Computed values

We ran PET-MAD-S 1.6 (machine-learned potential) on Ge2BiSb3Te8 [R3m] (+0.5% isotropic strain within the (0001) plane) and found that its V/N is 30 Å³ per atom.

When MgZnO2 [Pmn21] (+1.6% isotropic strain within the (001) plane) is calculated with PET-OMat-S (machine-learned potential), the V/N is 13 Å³ per atom.

We ran DFT (PBE) on alpha-quartz GeO2 (+0.75% [11-20] uniaxial strain) and found that its V/N is 14 Å³ per atom. Experiment gives unstrained GeO2 (P3221) a volume of 13.53 Å³/atom (diffraction).

We ran DFT (PBEsol) on Ba2CoSi2O7 [P-421m] (ferromagnetic) and found that its V/N is 15 Å³ per atom. Experiment gives Ba2CoSi2O7 (P-421m) a volume of 14.85 Å³/atom (293 K, diffraction).

When Al2B2N3Sb [P3m1] (at 20 GPa) is calculated with DFT (PBEsol), the V/N is 10 Å³ per atom.

We ran PET-MAD-S 1.6 (machine-learned potential) on LuScTa2O8 [Cm] and found that its V/N is 14 Å³ per atom.

We ran rigid-ion Morse (force field) on GeSiO4 [Cmmm] (+1% uniaxial strain along [100]) and found that its V/N is 9 Å³ per atom.

We ran DFT (PBE) on PtNi4CuAl6 [Pm] and found that its V/N is 13 Å³ per atom.

We ran DFT (PBEsol) on Al2PAs [Cm] and found that its V/N is 22 Å³ per atom.

We ran DFT (PBEsol) on α-Si3N4 [P31c] (-1.5% isotropic strain within the (10-10) plane) and found that its V/N is 10 Å³ per atom. When unstrained Si3N4 (P31c) is measured, the volume is 10.49 Å³/atom (diffraction).

We ran DFT (PBE) on AlGa2P2As [I-4m2] and found that its V/N is 22 Å³ per atom.

When Hg2AuBi [F-43m] (under 6 GPa) is calculated with DFT (PBE), the V/N is 23 Å³ per atom.